Calculated properties

| Compound | Space group | System | Functional | Remark | Average volume per atom [Å^3/atom] | measured |
|---|---|---|---|---|---|---|
| trigonal tellurium | - | - | r2SCAN+D4 | - | 34.8 | volume = 33.99 Å³/atom (diffraction) |
| Ti$_{3}$SrBa$_{2}$O$_{9}$ | Cmmm, orthorhombic | under 8 GPa pressure | rigid-ion Morse (force field) | - | 12.0 | - |
| 4H-zinc monosulfide | P6$_{3}$mc, hexagonal | - | MACE-MPA-0 (machine-learned potential) | - | 20.2 | volume = 19.81 Å³/atom (4-layer polytype, diffraction) |
| SnCd$_{2}$Ag$_{4}$In | R$\bar{3}$m, rhombohedral | - | PBE | - | 20.7 | - |
| SnV$_{2}$Ge | Pmmm, orthorhombic | under 8 GPa pressure | PBEsol | - | 14.9 | - |
| ZrWB4 | P-6m2 | - | PET-MAD-S 1.6 (machine-learned potential) | - | 10.1 | - |
| CdI2-type cobaltous iodide | - | - | rVV10 | not the ground state | 30.6 | - |
| Ti$_{4}$LaPb$_{2}$LiO$_{12}$ | I4/mmm, tetragonal | - | LDA | - | 11.5 | - |